Computed values

compound	space group	case	expt.	functional	remark	result
Gd2IrNaS2	P-3m1	-	-	r²SCAN	-	largest atomic moment 6.99 μB; magnetisation 0.00 T; lead of parallel spins over the best other order -4 meV per magnetic atom
Cl5Cs6F7V2	P4/mmm	-	-	r2SCAN+U	-	volume 24.9 Å³ per atom
CaBe2N2	P-3m1	compare: structure	-	RPBE	-	band gap in RPBE 1.99 eV
F4LiMo	P2/c	-	-	r2SCAN+U	-	net moment 0.00 μB per atom
SrCaSi	Pnma	-	-	LAK	-	density 2.54 g/cm³; energy above competing phases 52 meV/atom
O46Sm30	C2/m	-	-	r²SCAN	-	density 7.80 g/cm³; energy above competing phases 26 meV/atom
Ba2OSe	P4/nmm	-	-	an optimally tuned hybrid with spin-orbit coupling	-	calculated band gap 3.79 eV
Hf2OsBr2	I4/mmm	-	-	r2SCAN+rVV10	-	net moment 0.06 μB per atom
zinc blende magnesium selenide	-	gap: G0W0, wavelength: 589, thickness: 500	-	r2SCAN+rVV10 with independent particles and G0W0's gap, at 589 nm	-	refractive index at 589 nm, if that lies below the direct gap 2.05; birefringence at 589 nm, if that lies below the direct gap 0.000
CrGeO4	Cm	-	-	r2SCAN+U	-	calculated band gap 0.00 eV
CCo2GaMn5	I4mm	-	-	r²SCAN	-	energy of formation -0.16 eV per atom
Sc3MnC4	Immm	no spin	-	r²SCAN	-	density 4.44 g/cm³; cohesive energy 6.20 eV/atom; states at Fermi level 0.31 per eV per atom
CoO4Ta	I4_1md	-	-	r2SCAN+U	-	magnetisation 0.00 T; lead of parallel spins over the best other order -73.6 meV per magnetic atom
KCu2NbSe4	Ama2	-	-	HSE	-	calculated least direct gap 2.29 eV
AlBiCdTe	R3m	-	-	r²SCAN	-	energy of formation -0.29 eV per atom
Ba5O11Sc4	I4/mmm	-	-	r²SCAN	-	bulk modulus 108 GPa
AgKO2Rb2	Ibam	-	-	HSE	-	calculated least direct gap 3.02 eV
Cu3Ti3I14	P1	-	-	r2SCAN+rVV10	the magnetic order is undecided	largest atomic moment 0.91 μB; magnetisation 0.02 T; lead of parallel spins over the best other order 0.0 meV per magnetic atom
KAs4O6(N3)	P6/mmm	-	-	r2SCAN+rVV10	-	volume 15.6 Å³ per atom
BiClMnO2	Cm	-	-	r2SCAN+rVV10	-	volume 18.1 Å³ per atom
LiMoSe2	P-1	-	-	r²SCAN	-	net moment 0.00 μB per atom
thorium pyrophosphate (ThP2O7)	P2_1/m	-	-	r²SCAN	-	electronic permittivity by r2SCAN 2.55
BaCuSb2	P4/nmm	-	-	r²SCAN	-	volume 29.1 Å³ per atom
Sm2NiIrO6	P21/c	-	-	HSE	-	energy of formation -2.35 eV per atom
CsCr2NS2	Pmm2	-	-	GGA-PBE	-	volume 19.2 Å³ per atom
Br3NbRb	P6_3/mmc	-	-	r2SCAN+rVV10	-	energy of formation -1.34 eV per atom
CaSnSr	Pnma	-	volume = 35.12 Å³/atom (diffraction)	HSE	-	volume 35.2 Å³ per atom
iron chromium sulfide (FeCr2S4)	P-3m1	-	FeCr2S4 (Fd-3m): formation enthalpy = -0.7231 eV/atom (powder, 298.15 K, solid-state galvanic cell EMF)	r²SCAN	-	energy of formation -0.89 eV per atom
ZrPtGa	F-43m	-	-	r²SCAN	-	net moment 0.33 μB per atom
thallium(III) oxide (Tl2O3)	C2/m	-	-	HSE06 with spin-orbit coupling	-	excess of the least direct gap over the band gap by HSE06 with spin-orbit coupling 0.42 eV; narrowing of HSE06's band gap by spin-orbit coupling 0.00 eV
rhodium(III) oxide (Rh2O3)	P3m1	-	-	r²SCAN	-	net moment 0.00 μB per atom
gallium metaphosphate (GaP3O9)	Cc	-	-	G0W0 from r2SCAN, before the exciton	-	calculated band gap by G0W0, before the exciton 8.98 eV